{"formula": "rhombohedral NbMn", "sg": "R-3m", "case": "+4.5% shear strain between [1-100] and [0001]", "xc": "PBE", "D(E) averaged from about 0.2 eV below to about 0.2 eV above EF [states/eV per atom]": 0.991, "mean magnitude of the group velocity on the Fermi surface [10⁵ m/s]": 4.517, "E_strained − E_unstrained [meV per atom]": 1.394, "shear stress [GPa]": 0.687}
{"formula": "cubic Mo6SnAs", "sg": "Pm-3", "xc": "AM05", "D(E) averaged from about 0.2 eV below to about 0.2 eV above EF [states/eV per atom]": 0.590}
{"formula": "hexagonal Co2Pt2PbGe", "sg": "P-6m2", "xc": "MACE-MPA-0 (machine-learned potential)", "lowest zone-center optical phonon frequency (negative if imaginary) [cm-1]": -41.25}
{"formula": "KSbO2", "sg": "R-3m", "xc": "PBE", "atomic volume [A^3/atom]": 17.1}
{"formula": "trigonal VPtSSe3", "sg": "P3m1", "case": "+3% shear strain between [1-100] and [0001]", "xc": "PBEsol", "theoretical band gap [eV]": 0.00}
{"formula": "tetragonal Tl2SnPbI6", "sg": "P4/mmm", "xc": "PBEsol", "remark": "without LO-TO splitting", "top zone-centre optical mode [cm-1]": 129}
{"formula": "tetragonal TaGa3", "sg": "I4/mmm", "xc": "PBE", "D(E) averaged from about 0.2 eV below to about 0.2 eV above EF [states/eV per atom]": 0.200, "mean magnitude of the group velocity on the Fermi surface [10⁵ m/s]": 4.364}
{"formula": "orthorhombic V2WMoTe8", "sg": "Pmm2", "case": "+1.5% biaxial strain in the (010) plane", "xc": "rev-vdW-DF2", "longest Te bond length in the first coordination shell [Å]": 2.752, "relative change in the (010) interplanar spacing [%]": -0.840}
{"formula": "orthorhombic TaNbMo2Ni12", "sg": "Pmm2", "xc": "MACE-MPA-0 (machine-learned potential)", "arithmetic mean of the Voigt and Reuss shear moduli [GPa]": 90.48, "aggregate Young's modulus Y (VRH) [GPa]": 238.9}
{"formula": "β-quartz silicon(IV) oxide", "xc": "GW (G₀W₀@PBE)", "theoretical direct gap Eg,dir [eV]": 8.855, "lab value": "SiO2 (P42/mnm): optical gap 8.75 eV (single crystal, 290 K, optical absorption threshold)"}
{"formula": "cubic cobalt zirconium hexafluoride", "xc": "PBE", "remark": "not the ground state", "D(E) averaged from about 0.2 eV below to about 0.2 eV above EF [states/eV per atom]": 0.902, "spin polarization P close to the Fermi level [%]": -100, "largest on-site spin moment [Bohr magnetons]": 2.716}
{"formula": "tetragonal TiAgAl2", "sg": "P4/mmm", "xc": "PBE", "lowest zone-center optical phonon frequency (negative if imaginary) [cm-1]": 142.2}